LiBaPt in Pnma, (102) surface by r²SCAN => surface formation energy 0.55 J m-2
hafnium rhodium boride (HfRh3B) in Pm-3m, No. 221, (100)-oriented surface by r2SCAN+rVV10 => surface formation energy 2.60 J m-2
zirconium gallium antimonide (ZrGaSb) in P4/nmm, No. 129 by r²SCAN => density 7.18 g/cm3, energy relative to the most stable decomposition products 141 meV per atom, cohesive energy 4.20 eV atom⁻¹, DOS at the Fermi level 0.67 per eV per atom
−2% strained Pd3Ag/Pd(111) surface at 60 °C by VASP (RPBE) => centre of gravity of the d band -1.59 eV, E_exch with layer 2 (minimum) 0.20 eV, E_ads(CO) -1.62 eV, CO coverage θ 0.50 ML
Cl1 I1 Nb1 in F-43m, No. 216 by r²SCAN => ΔEf -0.96 eV atom⁻¹
holmium nickel silver antimonide (Ho2NiAgSb2) in P-4m2, No. 115 by PBEsol => ΔEf -0.73 eV atom⁻¹
Pb2PdCl6 in C2/m by an optimally tuned hybrid with spin-orbit coupling => theoretical band gap Eg 3.54 eV
Ca1 O6 Sr2 Te1 in R-3, No. 148 by PBEsol => mean atomic volume 13.8 Å^3/atom [experimental value: Ca1 O6 Sr2 Te1 (P21/c): volume 13.91 Å³/atom (diffraction)]
La3Lu5Ni8 in Pm-3m by r²SCAN => density 9.49 g/cm3, energy relative to the most stable decomposition products 108 meV per atom, cohesive energy 4.70 eV atom⁻¹, DOS at the Fermi level 0.71 per eV per atom
thallium strontium fluoride (Tl2SrF4) in I4/mmm, No. 139 by vdW-DF-cx => ΔEf -2.69 eV atom⁻¹
LaThMg4 in F-43m by r²SCAN => ΔEf -0.06 eV atom⁻¹
H/Ge2/CN slab strained by +3% and hole-doped to 14.5×10¹² cm⁻² by VASP (PBE, rigid bands) => energy-gap Stark shift -44 meV, VG -1.22 V